{"compound": "Al8P5Sb3", "space_group": "Pm", "system": "+2.25% biaxial strain in the (010) plane", "method": "GGA-PBEsol", "volume [Å^3/atom]": 24.1}
{"compound": "Ti3CN2", "space_group": "P-3m1", "method": "PET-OMAD-S (machine-learned potential)", "volume [Å^3/atom]": 9.5}
{"compound": "Mn2BaAs2O", "space_group": "P4/mmm", "method": "GGA-PBEsol", "volume [Å^3/atom]": 17.7}
{"compound": "Zr2Sn intermetallic", "space_group": "P6_3/mmc", "method": "optB88-vdW", "volume [Å^3/atom]": 22.1}
{"compound": "SrCaMg4Si2Sn2", "space_group": "Amm2", "method": "HSE12", "volume [Å^3/atom]": 24.7}
{"compound": "CsCl-type AlRu", "method": "TM", "volume [Å^3/atom]": 13.2, "observed": "volume = 13.39 Å³/atom (diffraction)"}
{"compound": "Mg2GaSi", "space_group": "C2", "method": "HSE", "volume [Å^3/atom]": 19.4}
{"compound": "Sr3GeO5", "space_group": "P-43m", "method": "HSE", "volume [Å^3/atom]": 16.6}
{"compound": "Pt4AgTiCu4 intermetallic", "space_group": "Pmmm", "system": "-1.5% (100) biaxial strain", "method": "EAM (force field)", "remark": "doubtful: it relaxed to a cell whose proportions differ from the given one's by over 8%", "volume [Å^3/atom]": 13.6}
{"compound": "YCu4Zn2 intermetallic", "space_group": "I4/mmm", "system": "+2.25% (001) biaxial strain", "method": "HSE", "volume [Å^3/atom]": 15.5}
{"compound": "HfV3S6 (hafnium vanadium sulfide)", "space_group": "R-3", "method": "HSE03", "volume [Å^3/atom]": 19.5}
{"compound": "Zn4SSe2Te", "space_group": "Cmmm", "method": "SevenNet-l3i5 (machine-learned potential)", "volume [Å^3/atom]": 19.7}
{"compound": "IrIn2", "space_group": "C2/m", "method": "MACE-MPA-0 (machine-learned potential)", "volume [Å^3/atom]": 20.8}
{"compound": "NaGaSi (sodium gallium silicide)", "space_group": "P6_3/mmc", "method": "DFT-LDA", "volume [Å^3/atom]": 21.6}
{"compound": "In2Zn2CoPdTi2", "space_group": "P-4m2", "method": "DFT-LDA", "volume [Å^3/atom]": 14.7}
{"compound": "KAgZrF6", "space_group": "P312", "system": "at 5 GPa", "method": "DFT-LDA", "volume [Å^3/atom]": 14.6}